## BeCd₃STe₃ in P3m1
HSE06 hybrid DFT results
mean electron effective mass: 0.17 electron masses

## Ge₂ZnS₂Te in P3m1
HSEsol+SOC results
volume: 22.6 Å³ per atom

## TiRh₄Zn₂Ge in P4/mmm
PET-OMat-S (machine-learned potential) results
lowest optical phonon at the zone centre (negative if imaginary): 115.3 cm⁻¹

## MgZnSnO4 in Imma
r2SCAN meta-GGA results
calculated band gap: 2.81 eV

## Mo2Co3Cu in P-6m2
DFT (PBEsol) results
remark: doubtful: two programs disagree under PBEsol
density of states within about 0.2 eV of the Fermi level: 0.939 states/eV per atom

## Ca₂AgGa in P4/mmm
DFT-LDA results
formation energy: -0.40 eV per atom

## ordered GaAs₀.₈Sb₀.₂ in R3m, pressurized to 3 GPa
HSE06 hybrid DFT results
calculated smallest direct gap: 0.644 eV

## SrAuSi3 in I4mm
HSE06 hybrid DFT results
calculated band gap: 0.00 eV
expt.: band gap 0 eV (a metal, no gap)

## chalcopyrite AgGaS₂
r2SCAN meta-GGA results
lowest optical phonon at the zone centre (negative if imaginary): 34.43 cm⁻¹
mean lattice thermal conductivity at 300 K: 1.296 W/(m K)
lattice thermal conductivity across the c axis at 300 K: 1.351 W/(m K)
expt.: thermal conductivity 1.4 W/(m K) (chalcopyrite), thermal conductivity 1.5 W/(m K) (in the basal plane, 293 K)

## paraelectric BaAl₂O₄, uniaxial strain ε = +0.75% along [1-100]
PET-MAD-S 1.6+D3(BJ) (machine-learned potential) results
volume: 14.8 Å³ per atom
expt.: unstrained BaAl2O4 (P6322): volume 14.88 Å³/atom (diffraction)

## Pb₂ZrHfO₆ in R3m
DFT (PBEsol) results
mean electron effective mass: 0.35 electron masses

## K2MgGeSeS3 in Cm
DFT (PBEsol) results
volume: 24.0 Å³ per atom

## InAlTe₃ in P2₁/m
SCAN0 results
calculated smallest direct gap: 2.040 eV

## ordered Si₀.₅Ge₀.₅ in P3m1, pressurized to 6 GPa
DFT-LDA results
lowest optical phonon at the zone centre (negative if imaginary): 54.96 cm⁻¹

## SnTe in Pnma
DFT-LDA results
density of states within about 0.2 eV of the Fermi level: 0.052 states/eV per atom

## Hf₂TaN₂ in R-3m
OFR2 results
formation energy: -1.32 eV per atom

## LuSb₂O₄Cl in P4/mmm, +0.8% isotropic strain within the (100) plane
HSE06 hybrid DFT results
calculated band gap: 1.80 eV

## TaTi₂C₃ in P-6m2
HSE06 hybrid DFT results
remark: doubtful: it includes the strain energy of another functional's geometry
formation energy: -0.25 eV per atom

## MoGaAs in P4/nmm
HSE06 hybrid DFT results
calculated band gap: 0.00 eV

## GaAl₂N₃ in P3m1, uniaxial strain ε = -3% along [0001]
r2SCAN meta-GGA results
volume: 10.5 Å³ per atom

## HfSiP₂ in Pm
HSE06 hybrid DFT results
lowest optical phonon at the zone centre (negative if imaginary): 125.1 cm⁻¹

## Sn₂CN₄ in Aea2
MS0 results
formation energy: 0.35 eV per atom

## Mg₂CoZn₂Ag in C2/m
r2SCAN meta-GGA results
lowest optical phonon at the zone centre (negative if imaginary): 70.18 cm⁻¹

## Cu2Sb-type MnAlGe in P4/nmm, +1% isotropic strain within the (110) plane
r2SCAN meta-GGA results
lowest optical phonon at the zone centre (negative if imaginary): 119.9 cm⁻¹